Calculated properties

B6P (space group R-3m), -0.5% uniaxial strain along [0001]
functional: PBE
mean atomic volume: 8.7 A^3/atom

trigonal ordered Cd0.5Zn0.5S0.5Se0.5 (space group No. 156)
functional: Stillinger-Weber (force field)
mean atomic volume: 23.6 A^3/atom

LuN (space group Fm-3m), +1.6% biaxial strain in the (001) plane
functional: PET-OMat-S (machine-learned potential)
mean atomic volume: 13.8 A^3/atom
experiment: unstrained LuN (Fm-3m): volume = 13.53 Å³/atom (diffraction)

monoclinic ordered Sn0.1Si0.4Ge0.5 (space group No. 8), +3% uniaxial strain along [001]
functional: GFN1-xTB (tight binding)
mean atomic volume: 24.3 A^3/atom

monoclinic ordered Sc0.5In0.5N (space group No. 12), +4.5% biaxial strain in the (001) plane
functional: MACE-MPA-0 (machine-learned potential)
mean atomic volume: 12.9 A^3/atom

Pt4AlTlP3I3 (space group P3m1), -1.5% uniaxial strain along [0001]
functional: PBE
remark: doubtful: it relaxed to a cell whose proportions differ from the given one's by over 8%
mean atomic volume: 23.8 A^3/atom

trigonal Ag2Al3 (space group No. 164)
functional: r2SCAN
mean atomic volume: 17.6 A^3/atom

trigonal TaSiC2 (space group No. 156)
functional: TPSS
mean atomic volume: 12.3 A^3/atom

monoclinic ordered CsSnCl1.5Br1.5 (space group No. 8)
functional: r2SCAN
mean atomic volume: 37.5 A^3/atom

alpha-argentic fluoride
functional: rev-vdW-DF2
mean atomic volume: 14.1 A^3/atom
experiment: volume = 13.80 Å³/atom (diffraction)

MgGeCS (space group Pmm2)
functional: PET-MAD-S 1.6 (machine-learned potential)
mean atomic volume: 16.8 A^3/atom

monoclinic ordered Mg0.25Hg0.25Zn0.5O (space group No. 6)
functional: RPBE
mean atomic volume: 14.0 A^3/atom

cubic ZnIn2S4 (space group Fd-3m)
functional: PET-OMat-S (machine-learned potential)
mean atomic volume: 22.1 A^3/atom
experiment: volume = 21.21 Å³/atom (diffraction)

tetragonal SrAl4 (space group No. 139)
functional: PBE
mean atomic volume: 22.4 A^3/atom

rhombohedral CuCo3 (space group No. 166)
functional: PBE
mean atomic volume: 11.1 A^3/atom

tetragonal PtFeCo3Ni3 (space group No. 99), -0.5% biaxial strain in the (001) plane
functional: EAM (force field)
mean atomic volume: 11.3 A^3/atom

orthorhombic GeSc2Se2Te2 (space group No. 44), -3.6% uniaxial strain along [001]
functional: PET-OMAD-S (machine-learned potential)
mean atomic volume: 24.7 A^3/atom

orthorhombic ordered Ti0.5Hf0.5Se2 (space group No. 74)
functional: PBE+rVV10L
mean atomic volume: 23.7 A^3/atom

zinc-blende gallium bismide
functional: PBEsol+D3(BJ)
mean atomic volume: 30.5 A^3/atom

stannite Cu2ZnGeTe4
functional: PBEsol+D3(BJ)+U
mean atomic volume: 25.5 A^3/atom

MoFe2Al (space group I4/mmm), +0.75% biaxial strain in the (001) plane
functional: PBEsol
mean atomic volume: 12.3 A^3/atom

beta-niobium subnitride, -3.6% biaxial strain in the (0001) plane
functional: PET-OMat-S (machine-learned potential)
mean atomic volume: 13.4 A^3/atom

tetragonal Ba3Ti2SnO9 (space group No. 123)
functional: MACE-MPA-0 (machine-learned potential)
mean atomic volume: 13.6 A^3/atom

orthorhombic magnesium germanium nitride (space group No. 33)
functional: SevenNet-l3i5 (machine-learned potential)
mean atomic volume: 12.1 A^3/atom

InAuPdSn (space group P3m1)
functional: PBEsol
mean atomic volume: 20.8 A^3/atom

tetragonal AuCuAl4 (space group No. 97)
functional: MACE-MPA-0 (machine-learned potential)
mean atomic volume: 16.4 A^3/atom

tetragonal Zn3Bi (space group No. 139)
functional: PBE
mean atomic volume: 20.6 A^3/atom

tetragonal LaBiAl2O6 (space group No. 132), -1% biaxial strain in the (001) plane
functional: r2SCAN
mean atomic volume: 10.7 A^3/atom

trigonal HfSTe (space group No. 156)
functional: PBE+rVV10L
mean atomic volume: 26.4 A^3/atom

AuAlTe2 (space group P3m1), -2.4% biaxial strain in the (0001) plane
functional: MACE-MPA-0 (machine-learned potential)
mean atomic volume: 30.8 A^3/atom

orthorhombic LiSr2Mn3O6 (space group No. 69)
functional: PBE+U
mean atomic volume: 13.4 A^3/atom

trigonal MoSi4C5 (space group No. 156), +1.6% uniaxial strain along [11-20]
functional: PET-OMAD-S (machine-learned potential)
mean atomic volume: 10.9 A^3/atom